First-principles data

Within r2SCAN, Al$_2$In$_4$As$_3$Sb$_3$ [C2] is found to have an average distance from the Al site to its 4 nearest neighbors of 2.579 Å.
Experimentally, AlSb (F-43m) has a volume of 28.86 Å³/atom (diffraction). Within PBEsol, AlSb [F-43m] is found to have an atomic volume of 29.2 A^3/atom.
Within PET-OMat-S (machine-learned potential), NiCo$_2$Cu [R$\bar{3}$m] is found to have a modulus of rigidity (Hill average) of 80.57 GPa, a VRH Young's modulus of 211.2 GPa, an elastic stiffness constant C$_{11}$ of 331.9 GPa, an elastic stiffness constant C$_{12}$ of 140.1 GPa, an elastic stiffness constant C$_{13}$ of 98.38 GPa and an elastic stiffness constant C$_{33}$ of 337.6 GPa.
Experiment gives V2O5 (Pmmn) a formation enthalpy of -1550 kJ/mol (298 K, Kubaschewski thermochemical tables). Within AM05, V2O5 [P-1] is found to have a formation energy per atom of -2.32 eV atom⁻¹.
A 2D form of Sb$_2$SeTe$_2$ (-1.5% biaxial strain in its plane) was studied in LAK, where its theoretical bandgap energy equals 0.93 eV.
FeMnSb$_2$O$_6$ [Cm] was studied in MACE-MPA-0 (machine-learned potential) (remark: doubtful: it relaxed to a cell whose proportions differ from the given one's by over 8%), where its lowest Γ-point phonon frequency excluding acoustic modes (imaginary reported as negative) equals 61.75 cm⁻¹.
Within PBEsol, Mg4Se3Te [Cm] is found to have an average distance from the Mg site to its 4 nearest neighbors of 2.627 Å.
ordered Ga$_{0.5}$Al$_{0.5}$As$_{0.5}$Sb$_{0.5}$ [R3m] (-2% biaxial strain in the (10-10) plane) was studied in HSE06@PBE, where its theoretical minimum direct energy gap equals 0.957 eV.
Ca2Cu3O5 [Immm] was studied in PBE, where its atomic volume equals 11.7 A^3/atom.
Within PBE, Ru$_2$LaLiO$_6$ [P4/mmm] is found to have a N(E) within ~0.2 eV of E$_F$ of 0.679 states/eV per atom, a near-E$_F$ spin polarization of 14.94 % and a largest local magnetic moment (spin contribution) of 0.341 Bohr magnetons.
AlNbTiC [P$\bar{3}$m1] (+3.6% uniaxial strain along [0001], other dimensions held) was studied in SCAN, where its N(E) within ~0.2 eV of E$_F$ equals 0.286 states/eV per atom.
Within PET-OMat-S (machine-learned potential), ordered Cd$_{0.5}$Mg$_{0.5}$S$_{0.5}$Se$_{0.5}$ [R3m] is found to have an atomic volume of 26.4 A^3/atom.
Within PBE, ordered Mg$_{0.5}$Cd$_{0.5}$Ga$_2$O$_4$ [F$\bar{4}$3m] (+1% biaxial strain in the (001) plane) is found to have an atomic volume of 11.5 A^3/atom.
Within LDA, Sn5MgO6 [P4mm] is found to have a directionally averaged hole effective mass (harmonic mean) of 1.605 m₀.
L12 FeNi$_3$ (-1% biaxial strain in the (001) plane) was studied in EAM (force field), where its E(ε) − E(0) equals 1.149 meV/atom and its direction-averaged in-plane stress σ$_{ip}$ (positive for tension) equals -1.728 GPa.
ordered Sn$_{0.125}$Si$_{0.875}$C [P3m1] (-2.4% biaxial strain in the (0001) plane) was studied in PET-MAD-S 1.6 (machine-learned potential), where its atomic volume equals 10.6 A^3/atom.